DFT results

Co4GaGe3 [R3, no. 146], +2% biaxial strain in the (11-20) plane by PBEsol -> net moment 0.13 μB per atom
B2 AgGd [Pm-3m, no. 221] by PBE -> net moment 3.83 μB per atom
Ba2MnVO6 [Pmm2, no. 25], -3% biaxial strain in the (001) plane by PBEsol -> net moment 0.31 μB per atom
AgFeH4 [Cmmm, no. 65] by LDA -> net moment 0.30 μB per atom
rutile NiF2 [P42/mnm, no. 136], -0.8% biaxial strain in the (001) plane by PBEsol -> net moment 0.00 μB per atom
MnTi2S2Se2 [C2/m, no. 12] by revPBE -> net moment 0.48 μB per atom
Na3MnNi2O6 [C2/m] by r2SCAN -> net moment 0.00 μB per atom
Ba2TiMnSb4 [I-4m2, no. 119], +0.75% shear strain between [110] and [001] by PBEsol (remark: doubtful) -> net moment 0.38 μB per atom
VCuCl2F [C2/m, no. 12], at 6 GPa by optB88-vdW+U -> net moment 0.00 μB per atom
NbVS2Se2 [P3m1, no. 156], at 1.5 GPa by optB86b-vdW -> net moment 0.15 μB per atom
FeAlO3 [R-3] by PBE -> net moment 0.00 μB per atom [lab value: FeAlO3 (orthorhombic, Pna21): saturation moment per atom = 0.08 μB (powder, approximate, spontaneous magnetization per Fe)]
Sr2MgOsO6 [Fm-3m, no. 225] by r2SCAN -> net moment 0.20 μB per atom
WV2MoO10 [P-4], +2% uniaxial strain along [100], other dimensions held by HSE06 -> net moment 0.14 μB per atom
L10 NiFe by RPBE -> net moment 1.64 μB per atom [lab value: Fe0.5Ni0.5 (alloy, Fm-3m): saturation moment per atom = 1.65 μB (magnetisation)]
TaTiO4 [Cmmm], +1.5% biaxial strain in the (100) plane, other dimensions held by PBE -> net moment 0.13 μB per atom
K2Mn2O3 [P21/c, no. 14], -1.5% biaxial strain in the (100) plane by LDA -> net moment 1.43 μB per atom